Calculated properties

Q: What does hybrid DFT (HSE06) give for ordered Si₀.₂₅Ge₀.₇₅ (No. 115) (biaxial ε∥ = -1%, (001) plane)?
A: The computed smallest direct gap is 1.293 eV.

Q: What does HSE06@PBE give for ordered Mg₀.₅Cd₀.₂₅Zn₀.₂₅O (No. 123)?
A: The computed smallest direct gap is 3.881 eV.

Q: What does B3LYP give for Pb2TiSnO6 (Pmm2) (+1% biaxial strain in the (001) plane, other dimensions held)?
A: The computed smallest direct gap is 3.336 eV.

Q: What does GW (G0W0@PBE) give for KLaTi₂O₆ (No. 225)?
A: The computed smallest direct gap is 3.151 eV.

Q: What does DFT (PBE) give for In₃Cu₅O₄ (No. 5) (biaxial ε∥ = +0.75%, (100) plane) (remark: doubtful: the gap is so narrow that the bands may be crossed or inverted)?
A: The computed smallest direct gap is 0.243 eV.

Q: What does PBE+D3 give for ordered Cd₀.₅Zn₀.₅S (No. 156)?
A: The computed smallest direct gap is 1.370 eV.

Task: estimate the PW91 result for an atomically thin sheet of ordered In₀.₅Ga₀.₅S₀.₂₅Se₀.₇₅ (strained +1.2% along both in-plane axes).
Answer: computed smallest direct gap 1.512 eV

Task: estimate the DFT (PBE) result for ordered Ga₀.₂₅Sc₀.₇₅N (No. 123).
Answer: computed smallest direct gap 0.263 eV

Task: estimate the SCAN result for ordered Mg₀.₄Hg₀.₆S₀.₂Te₀.₈ (No. 8).
Answer: computed smallest direct gap 0.298 eV

In the lab, ScN (rock-salt, Fm-3m) shows a smallest direct gap of 2.1 eV.
Q: What does DFT (PBE) give for h-scandium(III) nitride (No. 194)?
A: The computed smallest direct gap is 1.185 eV.

Task: estimate the HSE06@PBE result for lead diphosphate (Pb₂P₂O₇) (No. 14).
Answer: computed smallest direct gap 5.190 eV

Q: What does DFT (PBE) give for ZnV2O6 (C2/m)?
A: The computed smallest direct gap is 2.361 eV.

In the lab, Al0.5In0.5P (alloy, F-43m) shows a smallest direct gap of 2.69 eV (film, 5 K).
Task: estimate the GW (G0W0@LDA) result for InAlP2 (P3m1).
Answer: computed smallest direct gap 2.333 eV

Q: What does GW (G0W0@PBE) give for FeAsCl (No. 31) (at a pressure of 7.5 GPa)?
A: The computed smallest direct gap is 0.692 eV.

Experimentally, SiC (3C, F-43m) at ambient pressure has a smallest direct gap of 6.0 eV (298 K).
Q: What does DFT-LDA give for 3C-carborundum (No. 216) (at a pressure of 7.5 GPa)?
A: The computed smallest direct gap is 4.632 eV.

Q: What does HSE06@PBE give for Y₃Si₆N₁₁ (No. 100) (biaxial ε∥ = -1.5%, (110) plane)?
A: The computed smallest direct gap is 4.581 eV.